DFT results

Al5Ba3 (0001) surface in P63/mmc, no. 194 by r2SCAN meta-GGA -> work function 2.34 eV
Cu2HgSe2SnTe2 in Fmm2, no. 42 by r2SCAN+rVV10 -> magnetic moment per atom 0.00 Bohr magnetons per atom
antiperovskite Ca3OPb by r2SCAN meta-GGA -> modulus of rigidity 50 GPa, Young modulus 117 GPa
Er2LiO16Tl2W4 in P1, no. 1 by r2SCAN+U -> E_f -2.47 eV per atom
AgAlO2 in Pna21 by r2SCAN meta-GGA -> modulus of rigidity 32 GPa, Young modulus 88 GPa
Ag6HgSe6Si in Pmn21, no. 31 by r2SCAN+rVV10 -> E_f -0.23 eV per atom
As2CaNi5 in Immm, no. 71 by r2SCAN meta-GGA (remark: the magnetic order is undecided) -> magnetic moment per atom 0.11 Bohr magnetons per atom
B3 BeS, sulfur-site carbon (C_S) by the study of a defect (r2SCAN, against HSE06's band edges) -> ΔE_f of the defect at midgap under optimal growth conditions for its formation 3.80 eV
C2HfTa in R-3m, no. 166 by r2SCAN, quasi-harmonic to first order -> α_V/3 at 300 K (r2SCAN) 5.6 ppm/K, average linear thermal expansion coefficient from 300 to 1000 K calculated with r2SCAN 6.7 ppm/K, average Grüneisen parameter at 300 K (r2SCAN) 1.82, r2SCAN thermal pressure coefficient at 300 K 4.84 MPa/K; vs experimental value: C2HfTa (alloy, Fm-3m): linear thermal expansion coefficient 7.41 10⁻⁶/K (95.7% dense, 298 to 2273 K)
CrHf4N5 in R-3m, no. 166 by r2SCAN meta-GGA -> maximum local magnetic moment 2.19 Bohr magnetons, magnetic polarization J 0.25 T, Fermi-level spin polarization magnitude 16 %, energetic preference for ferromagnetism over the lowest-lying alternative ordering 4 meV per magnetic atom
Zr2PtSi2 in C2/m by r2SCAN meta-GGA -> average energy of a set of vacancies 1.67 eV
ε-NTa (10-11) surface in P-62m, no. 189, slab: large by r2SCAN meta-GGA -> r²SCAN adsorption energy of N -1.63 eV